Simulation summary

## HfAl$_{2}$ in Cmmm, #65
optB86b-vdW results
density of states within about 0.2 eV of the Fermi level: 0.324 states/eV per atom

## Ru$_{2}$PtGa$_{4}$ in I4/mmm, #139
r2SCAN results
energy of formation: -0.41 eV per atom

## RbInSe in Cmcm
r2SCAN results
longest distance from Rb to its first shell of neighbours: 4.381 Å

## YVS4 in I41/amd
PBEsol results
energy of formation: -1.25 eV per atom

## HfTiBS in R3m, #160
PBEsol results
density of states within about 0.2 eV of the Fermi level: 0.467 states/eV per atom
mean Fermi velocity: 3.752 10⁵ m/s
shear modulus (Hill average): 114.4 GPa
Young's modulus (Hill average): 276.6 GPa
elastic constant C11: 286.3 GPa
elastic constant C12: 88.67 GPa

## Cu3Au-type Pt$_{3}$In
r2SCAN results
lattice constant a: 4.014 Å
density: 17.97 g/cm³
mean distance to the nearest neighbour: 2.838 Å
shortest distance from In to its first shell of neighbours: 2.838 Å
longest distance from In to its first shell of neighbours: 2.838 Å
lab value: a = 3.992 Å (L1_2), density = 18.33 g/cm³ (yixunite)

## BaMnGa$_{2}$Ge in P4/mmm, #123, ε$_{biax}$ = +1.2% in the (100) plane
AM05 results
volume: 20.7 Å³ per atom

## CoCuAl$_{2}$ in Cmme, #67
WC results
density of states within about 0.2 eV of the Fermi level: 0.115 states/eV per atom

## SnWS3Se in P3m1
r²SCAN+rVV10 results
energy of formation: -0.46 eV per atom

## Pt4Pd in R-3m
r²SCAN+D3(BJ)-ATM results
energy of formation: -0.02 eV per atom

## Y6Zn2Al3In in I4mm
PBEsol results
longitudinal speed of sound in a polycrystal: 4.827 km/s
transverse speed of sound in a polycrystal: 2.767 km/s
elastic Debye temperature: 322.3 K

## TiAl3-type TaPd$_{3}$, +3% (001) biaxial strain, out-of-plane dimension fixed
EAM (force field) results
energy relative to the unstrained cell: 32.48 meV/atom
mean in-plane stress, positive in tension: 9.512 GPa

## InAuNiSn in P3m1, #156, ε$_{biax}$ = -0.75% in the (11-20) plane
r2SCAN results
volume: 19.5 Å³ per atom

## Sr$_{2}$InTaO$_{6}$ in C2/m, #12
HSE06 results
theoretical smallest direct gap: 5.672 eV
lab value: Sr2InTaO6 (P21/c): band gap = 3.84 eV (powder, diffuse reflectance)

## Li3Lu2ScPt3Sn3 in Imm2
r2SCAN results
volume: 17.7 Å³ per atom

## TiNb2N3 in Cm
revTPSS results
density of states within about 0.2 eV of the Fermi level: 0.536 states/eV per atom

## BaSrIrNiO$_{6}$ in F-43m, #216
PET-OMat-S (machine-learned potential) results
volume: 13.1 Å³ per atom

## WSn$_{2}$S$_{5}$Te in P3m1, #156
HSE06+D3(BJ) results
theoretical band gap: 0.00 eV

## CoNiGa$_{2}$ in P4/mmm, #123
rSCAN results
density of states within about 0.2 eV of the Fermi level: 0.275 states/eV per atom
mean Fermi velocity: 7.613 10⁵ m/s
spin polarisation near the Fermi level: 19.76 %
largest spin moment on one atom: 1.049 μB

## NiRu in P4/mmm, #123
PET-OMat-S (machine-learned potential) results
lowest optical phonon at the zone centre (negative if imaginary): 180.5 cm⁻¹

## Pt$_{2}$InSn in P4/mmm, #123, at the lattice parameters of Rh$_{2}$InSn
r2SCAN results
mean distance to the nearest neighbour: 2.797 Å
mean distance from the Pt site to its 12 nearest neighbours: 2.893 Å

## Ti$_{2}$W$_{3}$ in R-3m, #166, ε$_{biax}$ = +1% in the (0001) plane
PBEsol+DMFT results
largest lasting moment of a d shell in the paramagnet: 0.176 μB
largest instantaneous moment of a d shell: 1.609 μB
mass enhancement of the quasiparticles: 1.116

## fluorite-type AuIn$_{2}$, +0.8% [111] uniaxial strain
HISS results
lowest optical phonon at the zone centre (negative if imaginary): 113.3 cm⁻¹

## hcp Pt in P63/mmc
PET-OMAD-S (machine-learned potential) results
volume: 15.1 Å³ per atom
lab value: Pt (Fm-3m): volume = 15.08 Å³/atom (diffraction)